| Crystal | Space group | Case | experiment | Functional | Result |
|---|---|---|---|---|---|
| Ag3B5O9 | P212121 | temperature: 300 | - | Boltzmann equation in r2SCAN | direction-averaged lattice contribution to the thermal conductivity at 300 K from Boltzmann transport theory at the r2SCAN level 1.10 W/mK; lowest principal lattice thermal conductivity at 300 K from the phonon Boltzmann equation with r2SCAN force constants 0.78 W/mK; ratio of largest to smallest principal lattice thermal conductivity at 300 K from the phonon Boltzmann equation at the r²SCAN level 1.77; mean relative phonon linewidth at 300 K (r2SCAN) 4.1 %; r2SCAN coherence fraction κC/(κP + κC) at 300 K 62 % |
| HgAl2SiSb4 | I-42m | temperature: 300 | - | Boltzmann equation in r2SCAN | direction-averaged lattice contribution to the thermal conductivity at 300 K from Boltzmann transport theory at the r2SCAN level 5.18 W/mK; lowest principal lattice thermal conductivity at 300 K from the phonon Boltzmann equation with r2SCAN force constants 4.60 W/mK; ratio of largest to smallest principal lattice thermal conductivity at 300 K from the phonon Boltzmann equation at the r²SCAN level 1.19; mean relative phonon linewidth at 300 K (BTE, r2SCAN) 0.71 %; ratio of coherence conductivity κc to total lattice thermal conductivity κL at 300 K (BTE with the r2SCAN functional) 1.21 % |
| MgSnSb2 | I-42d | temperature: 300 | - | Boltzmann equation in r2SCAN+rVV10 | direction-averaged lattice contribution to the thermal conductivity at 300 K from Boltzmann transport theory at the r2SCAN level 7.91 W/mK; lowest principal lattice thermal conductivity at 300 K from the phonon Boltzmann equation with r2SCAN force constants 7.88 W/mK; ratio of largest to smallest principal lattice thermal conductivity at 300 K from the phonon Boltzmann equation at the r²SCAN level 1.01; mean relative phonon linewidth at 300 K (BTE, r2SCAN) 0.90 %; ratio of coherence conductivity κc to total lattice thermal conductivity κL at 300 K (BTE with the r2SCAN functional) 1.00 % |
| CuZnGePN4 | I-4 | temperature: 300, grain: 20 | - | Boltzmann equation in r2SCAN | direction-averaged lattice contribution to the thermal conductivity at 300 K from Boltzmann transport theory at the r2SCAN level 13.45 W/mK; lowest principal lattice thermal conductivity at 300 K from the phonon Boltzmann equation with r2SCAN force constants 11.89 W/mK; ratio of largest to smallest principal lattice thermal conductivity at 300 K from the phonon Boltzmann equation at the r²SCAN level 1.39; mean relative phonon linewidth at 300 K (BTE, r2SCAN) 1.35 %; ratio of coherence conductivity κc to total lattice thermal conductivity κL at 300 K (BTE with the r2SCAN functional) 0.94 %; r²SCAN κl,avg at T = 300 K and grain size d = 20 nm 3.1 W/mK |
| RbCa2Y3In2Te8 | C2/m | temperature: 300 | - | Boltzmann equation in r2SCAN | direction-averaged lattice contribution to the thermal conductivity at 300 K from Boltzmann transport theory at the r2SCAN level 1.39 W/mK; lowest principal lattice thermal conductivity at 300 K from the phonon Boltzmann equation with r2SCAN force constants 1.21 W/mK; ratio of largest to smallest principal lattice thermal conductivity at 300 K from the phonon Boltzmann equation at the r²SCAN level 1.28; mean relative phonon linewidth at 300 K (r2SCAN) 2.9 %; ratio of coherence conductivity κc to total lattice thermal conductivity κL at 300 K (BTE with the r2SCAN functional) 16.21 % |
| MgGeTeO6 | P312 | temperature: 300, grain: 20 | - | Boltzmann equation in r2SCAN | direction-averaged lattice contribution to the thermal conductivity at 300 K from Boltzmann transport theory at the r2SCAN level 25.03 W/mK; lowest principal lattice thermal conductivity at 300 K from the phonon Boltzmann equation with r2SCAN force constants 22.18 W/mK; ratio of largest to smallest principal lattice thermal conductivity at 300 K from the phonon Boltzmann equation at the r²SCAN level 1.39; mean relative phonon linewidth at 300 K (BTE, r2SCAN) 0.84 %; ratio of coherence conductivity κc to total lattice thermal conductivity κL at 300 K (BTE with the r2SCAN functional) 1.24 %; r²SCAN κl,avg at T = 300 K and grain size d = 20 nm 7.3 W/mK |
| ordered Ta1.25Nb0.75O3 | R-3 | temperature: 300, grain: 50 | - | Boltzmann equation in r2SCAN | direction-averaged lattice contribution to the thermal conductivity at 300 K from Boltzmann transport theory at the r2SCAN level 11.04 W/mK; lowest principal lattice thermal conductivity at 300 K from the phonon Boltzmann equation with r2SCAN force constants 10.87 W/mK; ratio of largest to smallest principal lattice thermal conductivity at 300 K from the phonon Boltzmann equation at the r²SCAN level 1.02; mean relative phonon linewidth at 300 K (BTE, r2SCAN) 0.78 %; ratio of coherence conductivity κc to total lattice thermal conductivity κL at 300 K (BTE with the r2SCAN functional) 2.70 %; r²SCAN κl,avg at T = 300 K and grain size d = 50 nm 3.4 W/mK |
| BeGeN2 | P-42c | temperature: 300 | - | Boltzmann equation in r2SCAN | direction-averaged lattice contribution to the thermal conductivity at 300 K from Boltzmann transport theory at the r2SCAN level 71.25 W/mK; κ_lat along the lowest-conductivity axis (T = 300 K, r²SCAN) 68.0 W/mK; ratio of largest to smallest principal lattice thermal conductivity at 300 K from the phonon Boltzmann equation at the r²SCAN level 1.14; mean relative phonon linewidth at 300 K (BTE, r2SCAN) 0.22 % |
| aluminum tantalate (AlTaO4) | I4_1md | temperature: 300 | AlTaO4 (C2/m): thermal conductivity 3.9 W/(m K) (polycrystal, 94.5% dense, 298 K, laser flash with DSC heat capacity) | Boltzmann equation in r2SCAN | direction-averaged lattice contribution to the thermal conductivity at 300 K from Boltzmann transport theory at the r2SCAN level 10.91 W/mK; lowest principal lattice thermal conductivity at 300 K from the phonon Boltzmann equation with r2SCAN force constants 10.66 W/mK; ratio of largest to smallest principal lattice thermal conductivity at 300 K from the phonon Boltzmann equation at the r²SCAN level 1.04; mean relative phonon linewidth at 300 K (BTE, r2SCAN) 1.88 %; ratio of coherence conductivity κc to total lattice thermal conductivity κL at 300 K (BTE with the r2SCAN functional) 4.37 % |
| CdTe2 | Pbca | temperature: 300 | - | Boltzmann equation in r2SCAN+rVV10 | direction-averaged lattice contribution to the thermal conductivity at 300 K from Boltzmann transport theory at the r2SCAN level 0.50 W/mK; lowest principal lattice thermal conductivity at 300 K from the phonon Boltzmann equation with r2SCAN force constants 0.47 W/mK; ratio of largest to smallest principal lattice thermal conductivity at 300 K from the phonon Boltzmann equation at the r²SCAN level 1.12; mean relative phonon linewidth at 300 K (BTE, r2SCAN) 7.64 %; ratio of coherence conductivity κc to total lattice thermal conductivity κL at 300 K (BTE with the r2SCAN functional) 37.24 % |
| TiGe3O8 | Pmmm | temperature: 300 | - | Boltzmann equation in r2SCAN | direction-averaged lattice contribution to the thermal conductivity at 300 K from Boltzmann transport theory at the r2SCAN level 26.17 W/mK; κ_lat along the lowest-conductivity axis (T = 300 K, r²SCAN) 18.6 W/mK; ratio of largest to smallest principal lattice thermal conductivity at 300 K from the phonon Boltzmann equation at the r²SCAN level 2.07; mean relative phonon linewidth at 300 K (BTE, r2SCAN) 1.40 %; ratio of coherence conductivity κc to total lattice thermal conductivity κL at 300 K (BTE with the r2SCAN functional) 2.00 % |
| ZnSb2 | P4_12_12 | temperature: 300 | - | Boltzmann equation in r2SCAN+rVV10 | direction-averaged lattice contribution to the thermal conductivity at 300 K from Boltzmann transport theory at the r2SCAN level 6.28 W/mK; lowest principal lattice thermal conductivity at 300 K from the phonon Boltzmann equation with r2SCAN force constants 5.07 W/mK; ratio of largest to smallest principal lattice thermal conductivity at 300 K from the phonon Boltzmann equation at the r²SCAN level 1.36; mean relative phonon linewidth at 300 K (BTE, r2SCAN) 0.86 %; ratio of coherence conductivity κc to total lattice thermal conductivity κL at 300 K (BTE with the r2SCAN functional) 1.65 % |
| BeAl2SiN4 | I-4 | temperature: 300 | - | Boltzmann equation in r2SCAN | direction-averaged lattice contribution to the thermal conductivity at 300 K from Boltzmann transport theory at the r2SCAN level 132.43 W/mK; κ_lat along the lowest-conductivity axis (T = 300 K, r²SCAN) 124 W/mK; ratio of largest to smallest principal lattice thermal conductivity at 300 K from the phonon Boltzmann equation at the r²SCAN level 1.10; mean relative phonon linewidth at 300 K (BTE, r2SCAN) 0.20 %; ratio of coherence conductivity κc to total lattice thermal conductivity κL at 300 K (BTE with the r2SCAN functional) 0.00 % |
| Li2Ti2CoIrSi2 | I-42d | temperature: 300 | - | Boltzmann equation in r2SCAN | direction-averaged lattice contribution to the thermal conductivity at 300 K from Boltzmann transport theory at the r2SCAN level 11.69 W/mK; lowest principal lattice thermal conductivity at 300 K from the phonon Boltzmann equation with r2SCAN force constants 11.59 W/mK; ratio of largest to smallest principal lattice thermal conductivity at 300 K from the phonon Boltzmann equation at the r²SCAN level 1.01; mean relative phonon linewidth at 300 K (BTE, r2SCAN) 0.50 % |
| LaBiTh2O4 | P4/nmm | temperature: 300 | - | Boltzmann equation in r2SCAN | direction-averaged lattice contribution to the thermal conductivity at 300 K from Boltzmann transport theory at the r2SCAN level 6.10 W/mK; κ_lat along the lowest-conductivity axis (T = 300 K, r²SCAN) 2.43 W/mK; maximum-to-minimum directional phonon thermal conductivity ratio at 300 K from the r²SCAN functional 3.3; mean relative phonon linewidth at 300 K (r2SCAN) 2.0 %; ratio of coherence conductivity κc to total lattice thermal conductivity κL at 300 K (BTE with the r2SCAN functional) 3.61 % |
| pyrochlore yttrium pyrogermanate | - | temperature: 300 | - | Boltzmann equation in r2SCAN | direction-averaged lattice contribution to the thermal conductivity at 300 K from Boltzmann transport theory at the r2SCAN level 7.79 W/mK; κ_lat along the lowest-conductivity axis (T = 300 K, r²SCAN) 7.80 W/mK; ratio of largest to smallest principal lattice thermal conductivity at 300 K from the phonon Boltzmann equation at the r²SCAN level 1.00; mean relative phonon linewidth at 300 K (BTE, r2SCAN) 2.31 %; ratio of coherence conductivity κc to total lattice thermal conductivity κL at 300 K (BTE with the r2SCAN functional) 7.50 % |
| HfSnO4 | Pmmm | temperature: 300, grain: 20 | - | Boltzmann equation in r2SCAN | direction-averaged lattice contribution to the thermal conductivity at 300 K from Boltzmann transport theory at the r2SCAN level 26.82 W/mK; lowest principal lattice thermal conductivity at 300 K from the phonon Boltzmann equation with r2SCAN force constants 20.48 W/mK; ratio of largest to smallest principal lattice thermal conductivity at 300 K from the phonon Boltzmann equation at the r²SCAN level 1.81; mean relative phonon linewidth at 300 K (BTE, r2SCAN) 1.07 %; ratio of coherence conductivity κc to total lattice thermal conductivity κL at 300 K (BTE with the r2SCAN functional) 1.33 %; r²SCAN κl,avg at T = 300 K and grain size d = 20 nm 8.7 W/mK |
| Y8Pt8O27 | Pmm2 | temperature: 300, grain: 50 | - | Boltzmann equation in r2SCAN | direction-averaged lattice contribution to the thermal conductivity at 300 K from Boltzmann transport theory at the r2SCAN level 13.87 W/mK; lowest principal lattice thermal conductivity at 300 K from the phonon Boltzmann equation with r2SCAN force constants 13.42 W/mK; ratio of largest to smallest principal lattice thermal conductivity at 300 K from the phonon Boltzmann equation at the r²SCAN level 1.09; mean relative phonon linewidth at 300 K (BTE, r2SCAN) 1.39 %; ratio of coherence conductivity κc to total lattice thermal conductivity κL at 300 K (BTE with the r2SCAN functional) 3.63 %; r²SCAN κl,avg at T = 300 K and grain size d = 50 nm 4.1 W/mK |
| PON | Cc | temperature: 300 | - | Boltzmann equation in r2SCAN | direction-averaged lattice contribution to the thermal conductivity at 300 K from Boltzmann transport theory at the r2SCAN level 52.12 W/mK; κ_lat along the lowest-conductivity axis (T = 300 K, r²SCAN) 48.6 W/mK; ratio of largest to smallest principal lattice thermal conductivity at 300 K from the phonon Boltzmann equation at the r²SCAN level 1.13; mean relative phonon linewidth at 300 K (BTE, r2SCAN) 0.70 %; ratio of coherence conductivity κc to total lattice thermal conductivity κL at 300 K (BTE with the r2SCAN functional) 0.00 % |
| YAl(BO3)2 | R-3 | temperature: 300 | - | Boltzmann equation in r2SCAN | direction-averaged lattice contribution to the thermal conductivity at 300 K from Boltzmann transport theory at the r2SCAN level 11.63 W/mK; lowest principal lattice thermal conductivity at 300 K from the phonon Boltzmann equation with r2SCAN force constants 9.87 W/mK; ratio of largest to smallest principal lattice thermal conductivity at 300 K from the phonon Boltzmann equation at the r²SCAN level 1.27; mean relative phonon linewidth at 300 K (BTE, r2SCAN) 1.33 %; ratio of coherence conductivity κc to total lattice thermal conductivity κL at 300 K (BTE with the r2SCAN functional) 3.21 % |
| MgAu2HfS4 | P2/m | temperature: 300 | - | Boltzmann equation in r2SCAN | direction-averaged lattice contribution to the thermal conductivity at 300 K from Boltzmann transport theory at the r2SCAN level 3.51 W/mK; κ_lat along the lowest-conductivity axis (T = 300 K, r²SCAN) 2.20 W/mK; maximum-to-minimum directional phonon thermal conductivity ratio at 300 K from the r²SCAN functional 2.3; mean relative phonon linewidth at 300 K (r2SCAN) 3.0 %; ratio of coherence conductivity κc to total lattice thermal conductivity κL at 300 K (BTE with the r2SCAN functional) 4.58 % |
| Mg3ZnO4 | Pm-3m | temperature: 300, grain: 20 | - | Boltzmann equation in r2SCAN | direction-averaged lattice contribution to the thermal conductivity at 300 K from Boltzmann transport theory at the r2SCAN level 23.00 W/mK; lowest principal lattice thermal conductivity at 300 K from the phonon Boltzmann equation with r2SCAN force constants 23.00 W/mK; ratio of largest to smallest principal lattice thermal conductivity at 300 K from the phonon Boltzmann equation at the r²SCAN level 1.00; mean relative phonon linewidth at 300 K (BTE, r2SCAN) 1.51 %; ratio of coherence conductivity κc to total lattice thermal conductivity κL at 300 K (BTE with the r2SCAN functional) 2.72 %; r²SCAN κl,avg at T = 300 K and grain size d = 20 nm 7.2 W/mK |
| zircon-type ScAsO4 | I41/amd | temperature: 300 | - | Boltzmann equation in r2SCAN | direction-averaged lattice contribution to the thermal conductivity at 300 K from Boltzmann transport theory at the r2SCAN level 10.30 W/mK; lowest principal lattice thermal conductivity at 300 K from the phonon Boltzmann equation with r2SCAN force constants 9.50 W/mK; ratio of largest to smallest principal lattice thermal conductivity at 300 K from the phonon Boltzmann equation at the r²SCAN level 1.25; mean relative phonon linewidth at 300 K (BTE, r2SCAN) 1.65 %; ratio of coherence conductivity κc to total lattice thermal conductivity κL at 300 K (BTE with the r2SCAN functional) 4.83 % |
| Si13As9 | P2/m | temperature: 300 | - | Boltzmann equation in r2SCAN | direction-averaged lattice contribution to the thermal conductivity at 300 K from Boltzmann transport theory at the r2SCAN level 23.99 W/mK; κ_lat along the lowest-conductivity axis (T = 300 K, r²SCAN) 2.45 W/mK; maximum-to-minimum directional phonon thermal conductivity ratio at 300 K from the r²SCAN functional 20.4; mean relative phonon linewidth at 300 K (r2SCAN) 0.3 %; ratio of coherence conductivity κc to total lattice thermal conductivity κL at 300 K (BTE with the r2SCAN functional) 1.00 % |
| andalusite (Al2SiO5) | - | temperature: 300 | thermal conductivity 7.57 W/(m K) (andalusite, 298 K, natural) | Boltzmann equation in r2SCAN | direction-averaged lattice contribution to the thermal conductivity at 300 K from Boltzmann transport theory at the r2SCAN level 11.90 W/mK; κ_lat along the lowest-conductivity axis (T = 300 K, r²SCAN) 7.80 W/mK; ratio of largest to smallest principal lattice thermal conductivity at 300 K from the phonon Boltzmann equation at the r²SCAN level 1.91; mean relative phonon linewidth at 300 K (BTE, r2SCAN) 1.75 %; ratio of coherence conductivity κc to total lattice thermal conductivity κL at 300 K (BTE with the r2SCAN functional) 6.71 % |
| YGeTe3 | Cmc2_1 | temperature: 300 | - | Boltzmann equation in r2SCAN+rVV10 | direction-averaged lattice contribution to the thermal conductivity at 300 K from Boltzmann transport theory at the r2SCAN level 2.87 W/mK; lowest principal lattice thermal conductivity at 300 K from the phonon Boltzmann equation with r2SCAN force constants 0.95 W/mK; ratio of largest to smallest principal lattice thermal conductivity at 300 K from the phonon Boltzmann equation at the r²SCAN level 4.10; mean relative phonon linewidth at 300 K (BTE, r2SCAN) 1.10 %; ratio of coherence conductivity κc to total lattice thermal conductivity κL at 300 K (BTE with the r2SCAN functional) 2.63 % |
| calcite-type aluminum orthoborate | - | temperature: 300 | - | Boltzmann equation in r2SCAN | direction-averaged lattice contribution to the thermal conductivity at 300 K from Boltzmann transport theory at the r2SCAN level 44.29 W/mK; κ_lat along the lowest-conductivity axis (T = 300 K, r²SCAN) 42.5 W/mK; ratio of largest to smallest principal lattice thermal conductivity at 300 K from the phonon Boltzmann equation at the r²SCAN level 1.06; mean relative phonon linewidth at 300 K (BTE, r2SCAN) 0.55 %; ratio of coherence conductivity κc to total lattice thermal conductivity κL at 300 K (BTE with the r2SCAN functional) 1.04 % |
| MgH2 | P-3m1 | temperature: 300 | - | Boltzmann equation in r2SCAN+rVV10 | direction-averaged lattice contribution to the thermal conductivity at 300 K from Boltzmann transport theory at the r2SCAN level 25.80 W/mK; lowest principal lattice thermal conductivity at 300 K from the phonon Boltzmann equation with r2SCAN force constants 3.84 W/mK; r2SCAN+rVV10 anisotropy ratio (max/min) of the lattice thermal conductivity at 300 K 9.6; mean relative phonon linewidth at 300 K (dispersion-corrected r2SCAN) 1.5 %; ratio of coherence conductivity κc to total lattice thermal conductivity κL at 300 K (BTE with the r2SCAN functional) 0.00 % |
| Sr3LuBi3 | P2_13 | temperature: 300 | - | Boltzmann equation in r2SCAN+rVV10 | direction-averaged lattice contribution to the thermal conductivity at 300 K from Boltzmann transport theory at the r2SCAN level 0.62 W/mK; lowest principal lattice thermal conductivity at 300 K from the phonon Boltzmann equation with r2SCAN force constants 0.62 W/mK; ratio of largest to smallest principal lattice thermal conductivity at 300 K from the phonon Boltzmann equation at the r²SCAN level 1.00; mean relative phonon linewidth at 300 K (BTE, r2SCAN) 2.00 %; ratio of coherence conductivity κc to total lattice thermal conductivity κL at 300 K (BTE with the r2SCAN functional) 25.56 % |
| BeAlF5 | C2/c | temperature: 300, grain: 20 | - | Boltzmann equation in r2SCAN | direction-averaged lattice contribution to the thermal conductivity at 300 K from Boltzmann transport theory at the r2SCAN level 8.32 W/mK; lowest principal lattice thermal conductivity at 300 K from the phonon Boltzmann equation with r2SCAN force constants 4.58 W/mK; ratio of largest to smallest principal lattice thermal conductivity at 300 K from the phonon Boltzmann equation at the r²SCAN level 2.52; mean relative phonon linewidth at 300 K (BTE, r2SCAN) 1.56 %; ratio of coherence conductivity κc to total lattice thermal conductivity κL at 300 K (BTE with the r2SCAN functional) 6.23 %; r²SCAN κl,avg at T = 300 K and grain size d = 20 nm 4.9 W/mK |
| CdAsP | I2_12_12_1 | temperature: 300 | - | Boltzmann equation in r2SCAN | direction-averaged lattice contribution to the thermal conductivity at 300 K from Boltzmann transport theory at the r2SCAN level 4.22 W/mK; lowest principal lattice thermal conductivity at 300 K from the phonon Boltzmann equation with r2SCAN force constants 3.14 W/mK; ratio of largest to smallest principal lattice thermal conductivity at 300 K from the phonon Boltzmann equation at the r²SCAN level 1.78; mean relative phonon linewidth at 300 K (BTE, r2SCAN) 1.58 %; ratio of coherence conductivity κc to total lattice thermal conductivity κL at 300 K (BTE with the r2SCAN functional) 1.86 % |
| La4BiO4I | Cmmm | temperature: 300 | - | Boltzmann equation in r2SCAN | direction-averaged lattice contribution to the thermal conductivity at 300 K from Boltzmann transport theory at the r2SCAN level 4.17 W/mK; lowest principal lattice thermal conductivity at 300 K from the phonon Boltzmann equation with r2SCAN force constants 2.40 W/mK; ratio of largest to smallest principal lattice thermal conductivity at 300 K from the phonon Boltzmann equation at the r²SCAN level 2.22; mean relative phonon linewidth at 300 K (BTE, r2SCAN) 1.90 %; ratio of coherence conductivity κc to total lattice thermal conductivity κL at 300 K (BTE with the r2SCAN functional) 4.00 % |